Calculated properties

PBEsol predicts that Bi₂Mg₂Eu in P3̄m1 has a maximum local spin moment of 6.635 μB.
TPSS predicts that HfTiO4 in I41md (+2.25% biaxial strain in the (001) plane) has an effective mass of electrons of 1.40 m0.
PBEsol gives tetragonal perovskite SnSrO₃ (uniaxial strain ε = +1.5% along [001]) an atomic volume of 13.3 Å3/atom. In the lab, unstrained SnSrO3 (Pnma) shows a volume of 13.07 Å³/atom (diffraction).
PBE predicts that GaAs ((001) in-plane biaxial strain of +2%) has an E_strain of 5.780 meV per atom and an average in-plane stress (tensile positive) of 1.903 GPa.
GFN1-xTB (tight binding) predicts that C in Fd-3m (-3% biaxial strain in the (001) plane, other dimensions held) has a hole effective mass (harmonic mean over directions) of 0.399 m0, an E_strain of 44.24 meV per atom and an average in-plane stress (tensile positive) of -45.12 GPa. When unstrained C (diamond, Fd-3m) is measured, the hole mass is 0.75 m_e (298 K).
optB88-vdW gives NiGe in P6/mmm an atomic volume of 14.8 Å3/atom. Experimentally, NiGe (Pnma) has a volume of 13.40 Å³/atom (diffraction).
MACE-MPA-0+D3(BJ) (machine-learned potential) predicts that Mo₂W₂S₇Se in Cm has a G_H of 45.79 GPa and an E_VRH of 113.0 GPa.
PBE predicts that Zn₂Cd₄Se₃Te₃ in Cm (uniaxial strain ε = -1.2% along [010]) has a hole effective mass (harmonic mean over directions) of 0.148 m0, an E_strain of 0.721 meV per atom and an applied uniaxial stress (σ > 0 for tension) of -0.545 GPa.
PBE+D2 predicts that a two-dimensional (2D) nanosheet of SiPH₆F (remark: doubtful) has an E_vac − E_VBM of 7.23 eV.
PBE predicts that In₃Ru in P4₂/mnm has a calculated direct gap E_g,dir of 0.598 eV.
r2SCAN predicts that berlinite-type BPO₄ has a calculated VBM–CBM gap of 7.92 eV.
PBE predicts that CdZnSSe in Pmm2 (-0.8% uniaxial strain along [001]) has a longest center-to-vertex distance in the Se coordination polyhedron of 2.650 Å and a mean strain normal to the load axis of 0.325 %.
LDA gives Al₂Ga₄P₃As₃ in P3m1 (uniaxial strain ε = -1% along [112̄0]) an effective mass of electrons of 0.11 m0.
PBE0 gives K₂Ge₂Se₅ in P2₁/m (remark: doubtful: the k-points may have missed a band edge, or a crossing of bands) a calculated VBM–CBM gap of 3.54 eV.
PBE+D3(BJ) gives CdHgAsCl in P3m1 an atomic volume of 30.0 Å3/atom.
r2SCAN predicts that RuZrN₂ in P4/mmm has a total magnetic moment per atom of 0.11 μB per atom.
r2SCAN+rVV10 gives In₂B₄N₃P₃ in Amm2 (2 GPa) a calculated VBM–CBM gap of 0.49 eV.
rev-vdW-DF2 predicts that VReS2Te2 in P-6m2 (-1.5% biaxial strain in the (0001) plane) has a DOS within ~0.2 eV of E_F of 0.661 states/eV per atom, an E_strain of 4.818 meV per atom and an average in-plane stress (tensile positive) of -2.814 GPa.
PET-OMat-S (machine-learned potential) gives Sn₃Si₃P₈ in P6̄ (2 GPa) an atomic volume of 24.6 Å3/atom.
PET-MAD-S 1.6 (machine-learned potential) gives ZrMo₂N₃ in P6₃/mmc an atomic volume of 10.6 Å3/atom.
r2SCAN+rVV10 gives SnMoS₂Se₂ in P3m1 a DOS within ~0.2 eV of E_F of 0.228 states/eV per atom.
rev-vdW-DF2 predicts that GeBi₃SbS₇ in P3m1 ((0001) in-plane biaxial strain of -3%) has a (0001) out-of-plane strain of 3.011 %.
PBEsol gives SnAgCa₂ in Amm2 a lattice parameter a of 4.846 Å, a cell length b of 3.747 Å, a cell length c of 11.79 Å, a mass density of 4.759 g/cm³ and an average nearest-neighbour interatomic distance of 3.079 Å.
PET-OMAD-S (machine-learned potential) gives GaSc₂Y₂N₅ in I4/mmm a G_H of 122.5 GPa, an E_VRH of 297.8 GPa, a C11 of 335.8 GPa, a C12 of 63.56 GPa, a C13 of 101.3 GPa and a C33 of 375.9 GPa.
B3LYP gives cubic HfBaS₃ a calculated VBM–CBM gap of 1.87 eV.
rVV10 predicts that NbCrS₄ in P6̄m2 (6 GPa) (remark: doubtful) has a lattice parameter a of 3.182 Å, a cell length c of 11.47 Å, a mass density of 4.510 g/cm³, an average nearest-neighbour interatomic distance of 2.391 Å, a shortest Nb nearest-neighbour distance of 2.453 Å and a longest center-to-vertex distance in the Nb coordination polyhedron of 2.453 Å.
PBEsol predicts that Pt₂GeSi in Pmn2₁ ((001) in-plane biaxial strain of +3%) has a DOS within ~0.2 eV of E_F of 0.268 states/eV per atom.
AM05 predicts that NiPd₂CoGe₄ in Pm ((001) in-plane biaxial strain of +2%, no out-of-plane cell relaxation) has a DOS within ~0.2 eV of E_F of 0.351 states/eV per atom.
MACE-MPA-0 (machine-learned potential) predicts that Ge₂PbC₃ in P3m1 (ε = -2.25% along [0001], all other strain components zero) (remark: doubtful: it relaxed to a cell whose proportions differ from the given one's by over 8%) has an E_strain of 3.209 meV per atom and an applied uniaxial stress (σ > 0 for tension) of -3.343 GPa.
GFN1-xTB (tight binding) predicts that WS₂ in P6₃/mmc ((0001) in-plane biaxial strain of -2.4%) has an atomic volume of 16.4 Å3/atom. In experiments on unstrained WS2 (P63/mmc), the volume is 17.68 Å³/atom (diffraction).
PBE gives MgHgSeTe in R3m a mass density of 5.535 g/cm³, an average nearest-neighbour interatomic distance of 2.680 Å, a lattice parameter a of 4.528 Å, a cell length c of 21.86 Å and a mean distance between the magnesium site and the 4 closest atoms of 2.739 Å.
CHGNet 0.3.0 (machine-learned potential) predicts that V₃RuO₈ in Cmmm (remark: doubtful: it relaxed to a cell whose proportions differ from the given one's by over 8%) has an atomic volume of 10.5 Å3/atom.